{"compound": "CuO2Sn", "space_group": "P4mm", "system": "2D sheet, layer count 4", "method": "rVV10", "remark": "doubtful", "DOS within ~0.2 eV of EF [states/eV per atom]": 0.323}
{"compound": "GeO6SiSn", "space_group": "P1", "method": "BLYP+D3", "atomic volume [Å³/atom]": 14.3}
{"compound": "MoGeSi", "space_group": "I4mm", "method": "PBE", "remark": "doubtful", "DOS within ~0.2 eV of EF [states/eV per atom]": 0.118}
{"compound": "Bi4S3Te3", "space_group": "C2/m", "method": "PBE+D3(BJ)", "unit-cell parameter a [Å]": 19.56, "cell parameter along the b axis [Å]": 4.200, "unit-cell parameter c [Å]": 7.277, "crystallographic density Dx [g/cm³]": 7.348, "average distance from each atom to its closest neighbor [Å]": 2.871, "conventional unit cell angle β [°]": 96.28}
{"compound": "InGaP2", "space_group": "P3m1", "system": "(11-20) surface, 4.0 Å film", "method": "HSE06@PBE", "theoretical min. direct gap [eV]": 2.642, "measured": "bulk InGaP2 (alloy, F-43m): band gap = 1.9 eV (295 K)"}
{"compound": "1T-SnSe2", "space_group": "P-3m1", "system": "sheet, 4 layers", "method": "PBE+D3(BJ)", "average distance from each atom to its closest neighbor [Å]": 2.731, "thickness t measured between outermost atomic centres [Å]": 21.24, "average layer-to-layer distance [Å]": 6.017}
{"compound": "Gd4O4Se4Ti", "space_group": "C2/m", "system": "Cl_Se defect (6-fold site), with 25% chlorine", "method": "PBEsol", "unit-cell parameter a [Å]": 15.43, "cell parameter along the b axis [Å]": 3.761, "unit-cell parameter c [Å]": 9.723, "mean dopant–neighbour distance over the 6 closest atoms [Å]": 3.107, "relative change in volume per atom [%]": 0.011}
{"compound": "IrRu", "space_group": "R-3m", "system": "(11-20) surface plane, t_film = 5.4 Å", "method": "PW91", "DOS within ~0.2 eV of EF [states/eV per atom]": 1.291}
{"compound": "NiAs-type nickel sulphide", "system": "(10-10) surface plane, t_film = 6.0 Å", "method": "SevenNet-0 (machine-learned potential)", "surface energy γ [J/m^2]": 0.14}
{"compound": "Ir6Pt", "space_group": "R-3m", "system": "In substituting for Ir (site 1 of 3), 16.7% In", "method": "PBE", "remark": "doubtful", "unit-cell parameter c [Å]": 47.28}
{"compound": "Mg3ZnCd4S8", "space_group": "Pm", "method": "HSE06", "theoretical band gap [eV]": 3.05}
{"compound": "O3SeTa2", "space_group": "P3m1", "method": "vdW-DF-C09", "DOS within ~0.4 eV of EF [states/eV per atom]": 0.686}
{"compound": "Au", "space_group": "Fm-3m", "system": "(111) surface, 9.4 Å film", "method": "PBE", "DOS within ~0.2 eV of EF [states/eV per atom]": 0.301}
{"compound": "CNNb2", "space_group": "P-3m1", "system": "+2% biaxial strain in the (0001) plane", "method": "PBE", "DOS within ~0.4 eV of EF [states/eV per atom]": 0.426}
{"compound": "tetrataenite (FeNi)", "system": "(110) surface plane, t_film = 7.0 Å", "method": "r2SCAN", "theoretical band gap [eV]": 0.00}
{"compound": "C3GeSi3Sn", "space_group": "P3m1", "system": "(11-20) surface plane, t_film = 6.8 Å", "method": "PBE", "average distance from each atom to its closest neighbor [Å]": 1.941, "film thickness t from the outermost nuclear positions [Å]": 7.073, "minimum interatomic distance [Å]": 1.769}
{"compound": "CdIn4MgS8", "space_group": "F-43m", "method": "PET-OMAD-S (machine-learned potential)", "atomic volume [Å³/atom]": 22.5}
{"compound": "CoIr", "space_group": "P4/nmm", "method": "PBE", "DOS within ~0.4 eV of EF [states/eV per atom]": 1.239, "spin polarization near EF [%]": -33.73, "maximum spin magnetic moment on a single atom [Bohr magnetons]": 1.740}
{"compound": "GePtZr", "space_group": "F-43m", "system": "(110) surface plane, t_film = 6.5 Å", "method": "WC", "remark": "doubtful: it includes the strain energy of another functional's geometry", "surface energy γ [J/m^2]": 2.22}
{"compound": "Zn2ZrTiO6", "space_group": "C2/m", "method": "rigid-ion Morse (force field)", "GH [GPa]": 81.94, "E_Hill [GPa]": 209.9, "max. Γ phonon freq. (computed cell) [cm-1]": 860.4}
{"compound": "Mo3N4W", "space_group": "P-6m2", "system": "neutral V_W defect, 32 atoms/cell", "method": "PBEsol", "average outward movement of the atoms coordinating the defect site [Å]": 0.030, "maximum host-atom displacement Δr_max [Å]": 0.180}
{"compound": "beta-HgS", "space_group": "F-43m", "system": "(110) surface, 16.7 Å film", "method": "vdW-DF-cx", "remark": "doubtful: it includes the strain energy of another functional's geometry", "surface energy γ [J/m^2]": 0.32}
{"compound": "CeOS", "space_group": "P3m1", "method": "PBEsol", "unit-cell parameter a [Å]": 3.853, "unit-cell parameter c [Å]": 13.50}
{"compound": "hexagonal La2O2S", "space_group": "P-3m1", "method": "PBEsol", "unit-cell parameter a [Å]": 4.021, "unit-cell parameter c [Å]": 6.879, "crystallographic density Dx [g/cm³]": 5.894, "average distance from each atom to its closest neighbor [Å]": 2.524, "minimum interatomic distance [Å]": 2.401, "measured": "a = 4.052, c = 6.941 Å (Ce2O2S type), density = 5730 kg/m³"}